Calculated properties

[AFQMC on cohesion (with the RPA's size correction)] Ca3BN3 (space group P4/mmm): AFQMC cohesive energy = 4.90 eV per atom, correlation share of E_coh = 39 %
[r2SCAN+rVV10] cesium zinc telluride Cs2ZnTe2 (space group Ibam): net magnetization = 0.0 μ_B/atom
[r2SCAN+U] ZnMnTi2O6 (space group R3): bulk modulus B = 182 GPa
[r2SCAN+rVV10] thallium sulfide Tl3S2 (space group P21/m): computed electronic band gap = 0.8 eV
[HSE06+D3] wurtzite CdTe: computed minimum direct energy gap = 1.72 eV, computed electronic band gap E_g with SOC included = 1.42 eV, ρ = 5.95 g/cm3, E_hull (compound itself excluded from the hull) = 5 meV atom⁻¹ [measured: density 5.9 g/cm³ (wurtzite, 300 K); CdTe (P63mc): band gap 1.47 eV (film, UV-Vis absorption); CdTe (wurtzite, P63mc): band gap 1.53 eV (nanostructure, micro-photoluminescence)]
[r2SCAN] Ta5NiRu6 (space group Immm), (100) surface, no spin: surface formation energy = 2.6 J m-2
[r2SCAN] FeSbTe (space group P21/c), non-spin-polarized: volume = 20 A^3/atom
[r2SCAN] strontium calcium antimonide SrCa2Sb2 (space group P-3m1): computed electronic band gap = 1.6 eV